First-principles data

compound  space group  case  theory  volume [Å³ per atom]  experimental value
LaZn4Ga2  Cmmm, #65  at 5 GPa  r2SCAN+SOC  17.0  -
MnGa2SbO8  Cmmm, #65  at 15 GPa  GGA-PBEsol  9.6  -
CoN  P6_3mc, #186  -  r²SCAN  9.4  -
BaSiF6  R-3, #148  -  HSE06  15.0  BaSiF6 (R-3m): volume = 13.08 Å³/atom (diffraction)
FeSn2  Fddd, #70  FM spin arrangement  GGA-PBEsol  18.3  FeSn2 (I4/mcm): volume = 18.97 Å³/atom (diffraction)
C2H3P  Cmc21  at 4.5 GPa  vdW-DF-C09  9.4  -
KYHfTiO6  F-43m, #216  at 2 GPa  GGA-PBEsol  12.3  -
CsCd4Bi3  P4/mmm, #123  -  TPSS  34.4  -
ZnIrBr6  R-3  -  r²SCAN  25.2  -
NbNi5  F-43m  at 1.5 GPa  MACE-MPA-0 (machine-learned potential)  12.0  -
VCu2  Immm  -  BEEF-vdW  12.6  -
Co5Ti6  Immm, #71  -  HSE06  13.5  -